Calculated properties

We ran DFT-PBEsol on YNiSb (F-43m, cubic) (+3% uniaxial strain along [001]) and found that its volume is 21 A^3/atom. In the lab, unstrained YNiSb (F-43m) shows a volume of 20.96 Å³/atom (diffraction). When zinc-blende BP (F-43m) is calculated with DFT-HSE06, the theoretical Eg is 2.0 eV. Experimentally, it has a band gap of 2.0 eV (300 K). When face-centered cubic aluminum is calculated with DFT-PBE, the average DOS within approximately ±0.2 eV of the Fermi level is 0.390 states/eV per atom and the Fermi velocity averaged over the Fermi surface is 14.97 10⁵ m/s. We ran DFT-PBE on rutile tin dioxide (P42/mnm, tetragonal) (at 4 GPa) and found that its electron effective mass is 0.20 mₑ. Experiment gives SnO2 (P42/mnm) at ambient pressure an electron mass of 0.3 m_e (density-of-states).